Computed values

PBE run on ordered W0.5Mo0.5Si2 (P2), -3% isotropic strain within the (001) plane (remark: doubtful: it includes the strain energy of another functional's geometry) finished: strain energy Es = 56.89 meV atom⁻¹
PBE run on Mg3ZnO4 (Pm-3m), -0.8% biaxial strain in the (001) plane (remark: without LO-TO splitting) finished: highest optical phonon frequency at Γ = 519 cm⁻¹
Stillinger-Weber (force field) run on wurtzite gallium nitride, under an applied pressure of 9 GPa finished: cell volume per atom = 11.0 Å³ per atom; vs lab value: GaN (P63mc) at ambient pressure: volume = 11.52 Å³/atom (diffraction)
PBEsol run on rock-salt aluminum nitride finished: incompressibility = 262 GPa; vs lab value: bulk modulus = 221 GPa (rock-salt, high-pressure phase, zero-pressure value, energy-dispersive XRD)
HSE06@PBE run on lithium hydride (LiH) (Fm-3m), -2% uniaxial deformation along [111] finished: computed electronic band gap = 3.97 eV
rVV10 run on ordered Sn0.625Ge0.375O (Cm) finished: E_form = -1.30 eV/atom
WC run on Li2Pt (P6/mmm) finished: DOS near EF (about ±0.2 eV) = 0.229 states/eV per atom, mean Fermi speed = 8.187 10⁵ m/s, direction-averaged ωp = 5.868 eV, free-carrier plasma energy in the ab plane = 3.897 eV, Drude ħω_p (c-axis component) = 8.541 eV, ρ0λ averaged over transport directions = 13.15 10⁻¹⁶ Ω m²
PBE+D3 run on Ge2Si9C (P3m1), +0.8% biaxial strain in the (0001) plane finished: cell volume per atom = 19.5 Å³ per atom
PET-MAD-S 1.6 (machine-learned potential) run on ordered CdSe0.5Te0.5 (P-6m2), under an applied pressure of 1.5 GPa finished: cell volume per atom = 25.2 Å³ per atom
SevenNet-l3i5 (machine-learned potential) run on BiYO2Te (I4mm) finished: lowest optical phonon frequency at Γ (imaginary shown as negative) = 43.57 cm⁻¹
PBE run on ScNbSn4 (F222) finished: computed electronic band gap = 0.00 eV
PBE run on Co3NiSi8 (C2/m), +2.4% isotropic strain within the (100) plane (remark: doubtful) finished: strain energy Es = 14.43 meV atom⁻¹